Mg2HgS3 (P3m1), on the lattice of PbMg2S3 by PBE0 → theoretical lowest direct band-gap energy E_dir 2.271 eV
post-perovskite manganese metagermanate by HLE17 (remark: not the ground state) → net spin moment 1.00 μ_B/atom
Mn2Ti7 (C2/m), -1.6% biaxial strain in the (001) plane by OFR2 → density of states within about 0.2 eV of the Fermi energy 0.979 states/eV per atom, energy relative to the unstrained structure 6.465 meV atom⁻¹, average in-plane stress (tensile positive) -4.411 GPa
Sn2Nb (I4/mcm) by DFT (PBEsol) → E_form -0.17 eV per atom
Cd3BeS4 (P-43m) by DFT-LDA → E_form -0.78 eV per atom
WB2 (R-3m) by SCAN (remark: doubtful: it includes the strain energy of another functional's geometry) → E_form -0.26 eV per atom
Ir2USi2 (P4/nmm) by PBEsol+SOC (remark: not the ground state) → density of states within about 0.2 eV of the Fermi energy 1.290 states/eV per atom, maximum local spin moment 0.781 μB, magnitude of the largest atomic orbital magnetic moment 1.308 μB; vs experiment: ordered moment 0.1 μB (for U, neutron diffraction)
In4Ga2AsSb5 (Pmm2) by MACE-MPA-0 (machine-learned potential) → bulk modulus 44 GPa
C16H15 (P-1) by r²SCAN+D3(BJ) → cell volume per atom 8.6 Å^3/atom
NbU2 (P6/mmm) by DFT (PBEsol) → cell volume per atom 18.5 Å^3/atom
K2N2Cl (C2/m), +1.5% uniaxial strain along [100] by r2SCAN meta-GGA → density of states within about 0.2 eV of the Fermi energy 0.535 states/eV per atom, energy relative to the unstrained structure 0.309 meV atom⁻¹, uniaxial normal stress (compression negative) 0.307 GPa
Cu4CoNb (F-43m), +3% biaxial strain in the (001) plane by BEEF-vdW (remark: doubtful: the average over energy may be far from the value at the Fermi level itself, and can even change the other way) → density of states within about 0.2 eV of the Fermi energy 0.403 states/eV per atom